{"formula": "Li8O6Ti", "sg": "R-3", "xc": "PBE", "ε_s": 18.0}
{"formula": "AgNbO3", "sg": "R3c", "xc": "PBEsol", "ε_s": 63.4, "experiment": "AgNbO3 (Pbcm): static permittivity = 120 (powder, dielectric measurement at 1 MHz)"}
{"formula": "quartz (O2Si)", "sg": "P3_121", "case": "-3% biaxial strain in the (0001) plane, other dimensions held", "xc": "PBEsol", "ε_s": 4.8, "experiment": "unstrained O2Si (quartz, P3121): static permittivity = 4.5 (at 1.8 GHz)"}
{"formula": "rocksalt HLi", "xc": "PBEsol", "ε_s": 14.0, "experiment": "static permittivity = 13.2 (298 K, 6Li isotope)"}
{"formula": "rocksalt OZn", "case": "+0.8% biaxial strain in the (001) plane", "xc": "PBEsol", "ε_s": 28.0, "experiment": "unstrained OZn (P63mc): static permittivity = 8.75"}
{"formula": "MgZrF6", "sg": "Fm-3m", "case": "at 5 GPa", "xc": "PBE", "ε_s": 5.6}
{"formula": "3R-MoS2", "sg": "R3m", "case": "-3% biaxial strain in the (0001) plane, other dimensions held", "xc": "PBE+D3(BJ)", "ε_s": 13.3, "experiment": "unstrained MoS2 (2H, P63/mmc): static permittivity = 6.28 (single crystal, along c, 298 K, derived from single-oscillator fit, infrared reflectance)"}
{"formula": "tetragonal O2Zr", "xc": "PBEsol", "ε_s": 50.0, "experiment": "static permittivity = 26 (tetragonal, ceramic, 298 K, at 100 kHz)"}